CuGaSeTe (I2_12_12_1) | PBEsol0 | calculated band-gap energy 1.70 eV [experiment: CuGaSeTe (I-42d): band gap = 1.4 eV (film, optical transmittance and reflectance)]
K2TiF4Cl2 (C2/m) | PBE0 | bulk modulus K 17 GPa
ScLiGaAl (Pmmm) | MS-PBEl (remark: doubtful: it includes the strain energy of another functional's geometry) | formation enthalpy -0.39 eV atom⁻¹
InGa2AsNSb (P1) | HSE06 hybrid DFT | near-Fermi-level density of states (DOS, window half-width ≈ 0.4 eV) 0.048 states/eV per atom
chalcopyrite BeGeN2 | HSE03 | calculated direct gap Eg,dir 4.286 eV [experiment: BeGeN2 (Pmc21): band gap = 4.9 eV (powder, diffuse reflectance)]
SrZn2MgGa (I4mm) | optB88-vdW | calculated band-gap energy 0.00 eV
Fe4Ir (I4/m), uniaxial strain ∥ [110]: +3%, transverse dimensions constant | DFT (PBEsol) | total magnetic moment per atom 2.11 μB per atom
ScGaAl2O6 (R3m) | N12 (remark: doubtful: it includes the strain energy of another functional's geometry) | formation enthalpy -2.75 eV atom⁻¹
Ga2AlN3 (P-3m1) | PET-MAD-S 1.6 (machine-learned potential) | mean atomic volume 9.0 Å³/atom
BeZn4SSe4 (R3m) | DFT (PBEsol) | lowest Γ-point phonon frequency excluding acoustic modes (imaginary reported as negative) 40.90 cm-1
rocksalt magnesium selenide (Fm-3m), +1.2% [001] uniaxial strain | DFT-LDA | E_strain 1.002 meV per atom | axial stress under uniaxial loading (tensile positive) 1.348 GPa
MnTe (Cmc21), +2.4% uniaxial strain along [100], other dimensions held | PBEsol+DMFT | highest long-lived on-site d-electron moment in the paramagnetic (PM) phase 4.770 Bohr magnetons | max. instantaneous d moment 4.794 Bohr magnetons
Ti2PtNiGe2 (P-4m2) | PET-OMat-S (machine-learned potential) | G_VRH 68.57 GPa | VRH-averaged elastic modulus E 177.2 GPa | C11 236.3 GPa | C12 73.15 GPa | C13 110.2 GPa | C33 223.8 GPa
BiSAt (P21/m), +3% uniaxial strain along [100] | r2SCAN+D3(BJ) | calculated band-gap energy 1.69 eV
Co3Si (P6_3/mmc), -1.2% [0001] uniaxial strain | HISS | calculated band-gap energy 0.00 eV [experiment: unstrained Co3Si (phase not stated): band gap = 0 eV (metallic, no gap)]
HfTi2AlB (P4/mmm) | PET-OMat-S (machine-learned potential) (remark: without LO-TO splitting) | top zone-centre optical mode 679 cm-1
La3Y3Al2C2 (Fmmm) | SCAN+rVV10 | near-Fermi-level density of states (DOS, window half-width ≈ 0.4 eV) 0.540 states/eV per atom
CaBi2SO3 (Cm) | DFT (PBEsol) | static k value 18.7
Ba3SrTa2O9 (P-3m1), -2% biaxial strain in the (0001) plane | r2SCAN meta-GGA | mean atomic volume 15.3 Å³/atom [experiment: unstrained Ba3SrTa2O9 (P63/mmc): volume = 16.34 Å³/atom (diffraction)]
KSrHgP (F-43m) | WC | mean atomic volume 27.4 Å³/atom
BiSbO3 (Pna21), +3% uniaxial strain along [100] | HSE06 hybrid DFT | calculated direct gap Eg,dir 3.370 eV
Mn4Rh4Bi3Sb (P-43m) | DFT (PBEsol) | total magnetic moment per atom 1.15 μB per atom
CsK3H4O4 (P1) | DFT-LDA | conduction-band effective mass 0.42 mₑ
MnGa (Cmcm), +3.6% shear, axes [100] and [010] | r2SCAN meta-GGA | near-Fermi-level density of states (DOS, window half-width ≈ 0.2 eV) 0.541 states/eV per atom | Fermi velocity averaged over the Fermi surface 5.155 10⁵ m/s | spin polarization near the Fermi level -47.30 % | largest local spin magnetic moment μ_spin 3.564 Bohr magnetons | E_strain 2.051 meV per atom | shear stress 1.232 GPa